{"formula": "Be2Al2Si2P5N", "sg": "P1", "case": "-1.2% uniaxial strain along [100]", "xc": "DFT-HSE06", "calculated smallest direct gap [eV]": 1.743}
{"formula": "Na2SnCl4F2", "sg": "C2/m, monoclinic", "xc": "SG4", "remark": "doubtful: it includes the strain energy of another functional's geometry", "formation energy [eV per atom]": -1.71}
{"formula": "MgGeO3", "sg": "P21/m, monoclinic", "xc": "rev-vdW-DF2", "bulk modulus [GPa]": 60, "experiment": "MgGeO3 (ilmenite, R-3): bulk modulus = 195 GPa"}
{"formula": "ordered Cs1.5Rb0.5CuP", "sg": "Pm, monoclinic", "xc": "DSH", "calculated band gap [eV]": 2.06}
{"formula": "Y2Si3", "sg": "Imm2, orthorhombic", "xc": "DFT-PBEsol", "formation energy [eV per atom]": -0.70}
{"formula": "SrTiNiAs2", "sg": "I-4m2, tetragonal", "xc": "r2SCAN+rVV10", "density of states within about 0.2 eV of the Fermi level [states/eV per atom]": 0.180}
{"formula": "HfZrSnS6", "sg": "Cm", "case": "-1% biaxial strain in the (001) plane", "xc": "rVV10", "remark": "without LO-TO splitting", "highest zone-center phonon frequency [cm⁻¹]": 325}
{"formula": "Ni3Ga2In", "sg": "P4/mmm, tetragonal", "xc": "DFT (LDA)", "density of states within about 0.4 eV of the Fermi level [states/eV per atom]": 0.428}
{"formula": "RuCo2Ag", "sg": "P3m1", "xc": "DFT-PBEsol", "remark": "without LO-TO splitting", "highest zone-center phonon frequency [cm⁻¹]": 313}
{"formula": "MgPdAgIn", "sg": "F-43m, cubic", "xc": "DFT-HSE06", "elastic constant C44 [GPa]": 58.80, "Poisson's ratio (Hill average)": 0.344}
{"formula": "Ti2PtNiGe2", "sg": "R3m", "case": "+2% uniaxial strain along [0001]", "xc": "DFT-PBEsol", "remark": "without LO-TO splitting", "highest zone-center phonon frequency [cm⁻¹]": 288}
{"formula": "Nb8Hf", "sg": "I4/mmm, tetragonal", "case": "cell parameters taken from Nb8V", "xc": "DFT-HSE06", "calculated band gap [eV]": 0.00}
{"formula": "ScAuAg", "sg": "I4mm, tetragonal", "case": "-1% [110] uniaxial strain", "xc": "DFT-HSE06", "lowest optical phonon at the zone centre (negative if imaginary) [cm⁻¹]": 109.2}
{"formula": "ZrTiLiIn", "sg": "P4mm", "xc": "PBEsol+DMFT", "largest lasting moment of a d shell in the paramagnet [μB]": 0.273, "largest instantaneous moment of a d shell [μB]": 1.732, "mass enhancement of the quasiparticles": 1.181}
{"formula": "anti-ThCr2Si2-type Gd2BiO2", "case": "+2% equibiaxial strain in (001), other strain components zero", "xc": "DFT-r2SCAN", "density of states within about 0.2 eV of the Fermi level [states/eV per atom]": 0.133, "spin polarisation near the Fermi level [%]": -3.22, "largest spin moment on one atom [μB]": 6.921, "energy relative to the unstrained cell [meV/atom]": 10.08, "mean in-plane stress, positive in tension [GPa]": 3.711}
{"formula": "Mn2IrSn", "sg": "F-43m", "xc": "DFT-PBEsol", "remark": "not the ground state", "density of states within about 0.2 eV of the Fermi level [states/eV per atom]": 1.359, "mean Fermi velocity [10⁵ m/s]": 1.887, "spin polarisation near the Fermi level [%]": -45.53, "elastic constant C11 [GPa]": 91.12, "elastic constant C12 [GPa]": 127.2, "elastic constant C44 [GPa]": 93.22}
{"formula": "BeCd4Se5", "sg": "I-4", "xc": "MGGAC", "mean electron effective mass [electron masses]": 0.18}
{"formula": "ordered WSi0.5Ge0.5", "sg": "P2/m, monoclinic", "xc": "DFT-PBEsol", "bulk modulus [GPa]": 216}
{"formula": "Ag6InSb", "sg": "P-6m2, hexagonal", "xc": "DFT (LDA)", "density of states within about 0.2 eV of the Fermi level [states/eV per atom]": 0.274}
{"formula": "Li3Zr3Pd2PtGa3", "sg": "Imm2", "xc": "PET-OMat-S+D3(BJ) (machine-learned potential)", "transverse speed of sound in a polycrystal [km/s]": 2.800, "elastic Debye temperature [K]": 374.5}
{"formula": "As2OSeS", "sg": "P1, triclinic", "case": "-2.4% (010) biaxial strain", "xc": "HSE06+D3(BJ)", "remark": "without LO-TO splitting", "highest zone-center phonon frequency [cm⁻¹]": 759}
{"formula": "Sr2AuCuAs2", "sg": "P-6m2, hexagonal", "xc": "DFT-HSE06", "lowest optical phonon at the zone centre (negative if imaginary) [cm⁻¹]": 62.22}
{"formula": "BaLu3", "sg": "P4/mmm, tetragonal", "case": "cell parameters taken from BaLa3", "xc": "DFT-r2SCAN", "resistivity times mean free path, ρλ (in the basal plane) [10⁻¹⁶ Ω m²]": 14.46, "resistivity times mean free path, ρλ (along c) [10⁻¹⁶ Ω m²]": 32.38}
{"formula": "ordered ZnTe0.75Se0.25", "sg": "P-43m, cubic", "xc": "DFT-r2SCAN", "density [g/cm³]": 5.548, "mean distance to the nearest neighbour [Å]": 2.552, "lattice constant a [Å]": 6.004, "mean distance from Te to its 4 nearest neighbours [Å]": 2.634, "mean distance from Se to its 4 nearest neighbours [Å]": 2.504}
{"formula": "Pb2CaSbBr2Cl", "sg": "P4/mmm, tetragonal", "xc": "DFT (LDA)", "remark": "without LO-TO splitting", "highest zone-center phonon frequency [cm⁻¹]": 210}
{"formula": "AgHBrI", "sg": "Pm, monoclinic", "xc": "DFT (LDA)", "mean electronic relative permittivity": 4.675, "long-wavelength refractive index (mean over directions)": 2.162}
{"formula": "ScInAlN3", "sg": "P3m1, trigonal", "case": "-1% (0001) biaxial strain", "xc": "PBEsol on HSE06 bands + spin-orbit coupling", "electron mobility at 300 K (mean over directions) [cm²/(V s)]": 204.0, "electron mobility at 300 K (in the strained plane, on average) [cm²/(V s)]": 211.7, "electron mobility at 300 K (normal to the strained plane) [cm²/(V s)]": 188.7, "hole mobility at 300 K (mean over directions) [cm²/(V s)]": 66.20, "hole mobility at 300 K (in the strained plane, on average) [cm²/(V s)]": 57.14, "hole mobility at 300 K (normal to the strained plane) [cm²/(V s)]": 84.33}
{"formula": "HfIn2Sn", "sg": "I-4m2", "xc": "DFT-PBEsol", "remark": "without LO-TO splitting", "highest zone-center phonon frequency [cm⁻¹]": 150}
{"formula": "ordered Mg0.25Cd0.25Hg0.5Se", "sg": "I-42m, tetragonal", "xc": "DFT (LDA)", "volume [Å³ per atom]": 27.4}
{"formula": "SrMg4O5", "sg": "C2/m, monoclinic", "xc": "mTASK", "calculated band gap [eV]": 6.22}
{"formula": "Co4RuWSi4", "sg": "Cmmm", "xc": "DFT-PBEsol", "bulk modulus [GPa]": 231}
{"formula": "TiHg", "sg": "P4/mmm, tetragonal", "xc": "optB86b-vdW", "net magnetic moment [μB per atom]": 0.27}